NiPtGeSi [P21/m, No. 11], (010) surface, 5.4 Å thick layer / DFT (PBE) / mean nearest-neighbour distance 2.327 angstrom / film thickness (nucleus to nucleus) 3.693 angstrom / shortest interatomic contact 2.237 angstrom
Cd5MgTe6 [P3m1, No. 156], Cu_Cd defect (site 4 of 5), 1/15 substitution / DFT (r2SCAN) / energy of substitution 1.55 eV
ZrN [P63/mmc, No. 194], (10-10) surface, 8.2 Å thick layer / DFT (PBE) (remark: doubtful: it includes the strain energy of another functional's geometry) / surface formation energy 1.52 J/m²
Ta2O5 [Cmmm, No. 65] / PBE0@PBE / calculated band gap 4.67 eV; vs experiment: Ta2O5 (phase not stated): band gap 4.0 eV (n-type)
CuBi [P63/mmc, No. 194], Bi_Cu^{×} defect, 32-atom simulation cell, Bi-rich chemical potentials / DFT (r2SCAN) / defect formation enthalpy ΔHf 1.76 eV
ZrCo2Si2 [Fmmm, No. 69], Va_Si^{×} defect, biaxially strained by -1% in the (110) plane (ordered-cell indices), supercell of 25 atoms / DFT (PBE) / DOS near EF (about ±0.4 eV) 0.727 states/eV per atom
CuSnO2 [P4mm] / RPBE+D3 / DOS near EF (about ±0.2 eV) 0.389 states/eV per atom / mean magnitude of the group velocity on the Fermi surface 3.511 10⁵ m/s
BiSbTe3 [P21/m, No. 11], atomically thin sheet, 2-layer-thick film / r2SCAN+D3(BJ) / calculated band gap 0.74 eV
orthorhombic NiGe [Pnma, No. 62], (001) surface, 8.5 Å thick layer / DFT (LDA) / mean nearest-neighbour distance 2.313 angstrom / film thickness (nucleus to nucleus) 7.405 angstrom / shortest interatomic contact 2.303 angstrom
WHfLi2O6 [R3, No. 146], Na_Li defect (3-fold site), 1/8 substitution / HSE06@PBE / calculated largest energy gap near the Fermi level 4.737 eV / calculated energy of the lowest unoccupied state relative to the highest occupied state 4.737 eV
ZrGe2 [Cmcm, No. 63] / PET-MAD-S 1.6 (machine-learned potential) / volume per atom 18.3 Å³/atom; vs experiment: volume 17.78 Å³/atom (diffraction)
Ga2TeSe [P3m1, No. 156], atomically thin sheet, 2-layer-thick film / PBE+D3(BJ) (remark: doubtful) / valence band maximum below the vacuum level 5.46 eV
Au [Cmcm, No. 63], at a (11-20) biaxial strain of +0.8% / DFT (PBE) (remark: doubtful) / DOS near EF (about ±0.4 eV) 0.298 states/eV per atom
MoWSi4 [C2/m, No. 12], (100) surface, 7.8 Å thick layer / revPBE (remark: doubtful: it includes the strain energy of another functional's geometry) / surface formation energy 2.39 J/m²
fcc Pd, (001) surface, 5.9 Å thick layer / DFT (PBE) / work function Φ 5.10 eV; vs experiment: Pd (Fm-3m): work function 5.12 eV (given as chemical potential of solid metal)
SnTa2Se6 [C2/m, No. 12] / PBE+D3(BJ) / volume per atom 22.8 Å³/atom
C [R-3m, No. 166], O_C defect (site 2 of 2), 1/64 substitution / r2SCAN+rVV10 (remark: doubtful: it includes the strain energy of another functional's geometry) / energy of substitution 2.89 eV
Ti4CoAl7 [Pmmm], Zn substituting for Al (site 2 of 5), 7.14% Zn / DFT (PBE) (remark: not the ground state) / lattice parameter a 3.880 angstrom / unit cell dimension b 3.982 angstrom / c 11.93 angstrom / ⟨d⟩ from the doped site to its 12 NNs 2.810 angstrom / lattice volume change on a per-atom basis -0.400 %
In2GaPAs2 [Cm], (010) surface, 4.2 Å film / PBE0@PBE / calculated band gap 2.97 eV
cubic AlP / GW (G0W0@PBEsol) / calculated band gap 2.24 eV; vs experiment: band gap 2.5 eV (300 K)
GeSb2S4 [R3m, No. 160], Ge_Sb^{×} defect (site 2 of 2), pure-element reservoirs, 28-atom supercell / PET-OMAD-S (machine-learned potential) (remark: doubtful: it includes the strain energy of another functional's geometry) / defect formation enthalpy ΔHf -0.17 eV
InAl2As3 [P3m1], (11-20) surface, 8.2 Å film / DFT (r2SCAN) / valence band maximum below the vacuum level 5.50 eV
SrB6 [Pm-3m, No. 221], (110) surface, 14.8 Å thick layer / DFT (r2SCAN) / surface formation energy 3.04 J/m²
GaInS2 [R3m, No. 160] / PBE+D3(BJ) / compression modulus 31 GPa